Calculated properties

formula & space group & case & functional & remark & result & experimental value \\
\hline
Ca2CdZnSe4 & Amm2 & - & r2SCAN & - & onset of strong absorption (10 per μm) 3.270 eV; reflectance at 589 nm 19.05 %; refractive index at 589 nm 2.549; extinction coefficient at 589 nm 0.016; refractive index at 193 nm 1.757; extinction coefficient at 193 nm 1.361 & - \\
Sn$_{2}$BiNbO$_{6}$ & R3 & +3% [11$\bar{2}$0] uniaxial strain & LC-ωPBE & - & calculated band gap 7.22 eV & - \\
ScGa$_{2}$N$_{3}$ & Amm2 & - & MACE-MPA-0 (machine-learned potential) & - & lowest optical phonon at the zone centre (negative if imaginary) -240.6 cm⁻¹ & - \\
Sr2CaPBi & P4/mmm & - & PET-OMAD-S (machine-learned potential) & - & shear modulus (Hill average) 23.91 GPa; Young's modulus (Hill average) 58.49 GPa; elastic constant C11 89.57 GPa; elastic constant C12 5.03 GPa; elastic constant C13 9.21 GPa; elastic constant C33 90.64 GPa & - \\
GeSi$_{4}$C$_{2}$ & R3m & - & r2SCAN & - & lattice constant a 3.382 Å; lattice constant c 60.96 Å; density 3.449 g/cm³; mean distance to the nearest neighbour 1.989 Å; shortest distance from Ge to its first shell of neighbours 2.053 Å; longest distance from Ge to its first shell of neighbours 2.424 Å & - \\
Y2CrTeO8 & Cmmm & - & HSE06 & - & calculated band gap 2.17 eV & - \\
NaAg$_{3}$HfTe$_{4}$ & P$\bar{4}$3m & - & r2SCAN & - & volume 32.5 Å³/atom & - \\
Au$_{2}$WSe & R$\bar{3}$m & - & PBEsol & - & elastic constant C13 133.6 GPa; elastic constant C33 142.0 GPa; elastic constant C44 63.93 GPa; Poisson's ratio (Hill average) 0.412; longitudinal speed of sound in a polycrystal 3.483 km/s; transverse speed of sound in a polycrystal 1.347 km/s & - \\
WMoGeSi3 & P4mm & +2.25% biaxial strain in the (001) plane & PET-MAD-S 1.6 (machine-learned potential) & - & energy relative to the unstrained cell 17.98 meV/atom; mean in-plane stress, positive in tension 9.175 GPa & - \\
TiRu & Imma & - & BEEF-vdW & - & density of states within about 0.2 eV of the Fermi level 0.802 states/eV per atom; mean Fermi velocity 3.878 10⁵ m/s & - \\
Ti2WCN2 & I4mm, tetragonal & at 8 gigapascals & PBEsol & - & density of states within about 0.4 eV of the Fermi level 0.399 states/eV per atom & - \\
HgCoC$_{4}$N$_{4}$Se$_{4}$ & I$\bar{4}$ & -1.6% biaxial strain parallel to (001) & r2SCAN & doubtful: it relaxed to a cell whose proportions differ from the given one's by over 8% & volume 22.1 Å³/atom & unstrained HgCoC4N4Se4 (I-4): volume 21.00 Å³/atom (213 K, diffraction) \\